First-principles data

| Compound | Space group | Functional | V/N [Å³/atom] | expt. |
|---|---|---|---|---|
| GeSe2 | #152 | MACE-MPA-0 (machine-learned potential) | 27.4 | - |
| NiAs-type CrSb | #194 | PET-OMat-S (machine-learned potential) | 20.5 | volume = 19.88 Å³/atom (diffraction) |
| Ti2NbN3 | I4/mmm | LDA | 9.7 | - |
| Ga3AlP3As | #8 | PET-OMAD-S (machine-learned potential) | 20.8 | - |